Task: estimate the vdW-DF-cx result for TiMo₃CN₃ [P3m1, #156] (-1.6% biaxial strain in the (0001) plane).
Answer: N(E) within ~0.2 eV of EF 0.291 states/eV per atom, E_strained − E_unstrained 11.87 meV/atom and average in-plane stress (tensile positive) -12.51 GPa

Q: What does PBE give for GaTaCGe [R3m] (on the lattice of GaVCGe)?
A: The N(E) within ~0.2 eV of EF is 0.384 states/eV per atom and the mean Fermi speed is 7.049 10⁵ m/s.

Task: estimate the r²SCAN result for HgBiO₂ [P4mm, #99] (at 4 GPa).
Answer: N(E) within ~0.2 eV of EF 0.942 states/eV per atom and mean Fermi speed 1.760 10⁵ m/s

Q: What does PBE give for Hf3ZrCN3 [Amm2]?
A: The N(E) within ~0.2 eV of EF is 0.281 states/eV per atom.

Q: What does vdW-DF give for TiWO₅ [Amm2, #38] (-3% biaxial strain in the (100) plane)?
A: The N(E) within ~0.2 eV of EF is 0.099 states/eV per atom.

Q: What does PBE give for full-Heusler Co₂MnGe?
A: The N(E) within ~0.2 eV of EF is 0.329 states/eV per atom, the mean Fermi speed is 5.017 10⁵ m/s, the spin polarisation of the electronic states near the Fermi level is 96.03 % and the largest on-site spin moment is 3.055 μ_B.
Measurements on it find an ordered moment of 3.25 μB (for Mn, XMCD).

Q: What does SCAN give for PtCo₂Ni [P4/mmm, #123]?
A: The N(E) within ~0.2 eV of EF is 0.704 states/eV per atom, the mean Fermi speed is 3.683 10⁵ m/s, the spin polarisation of the electronic states near the Fermi level is -59.53 % and the largest on-site spin moment is 2.144 μ_B.

Task: estimate the rSCAN result for a sheet of Re2Se3Te.
Answer: N(E) within ~0.2 eV of EF 0.281 states/eV per atom

Q: What does LDA (VWN) give for HfNb₂TaC₄ [R3m, #160]?
A: The N(E) within ~0.2 eV of EF is 0.310 states/eV per atom.

Task: estimate the LDA result for TaNb₂C₃ [P-6m2, #187] (on the lattice of TaNb2N3).
Answer: N(E) within ~0.2 eV of EF 0.687 states/eV per atom

Task: estimate the PBEsol result for titanium disilicide (TiSi₂) [Fm-3m, #225].
Answer: N(E) within ~0.2 eV of EF 1.080 states/eV per atom, mean Fermi speed 3.392 10⁵ m/s, spin polarisation of the electronic states near the Fermi level 9.48 % and ΔE (vs. Fddd phase) 760.2 meV/atom

Q: What does r²SCAN give for Ta₂VTiSi₄ [Pmm2, #25]?
A: The N(E) within ~0.2 eV of EF is 0.415 states/eV per atom.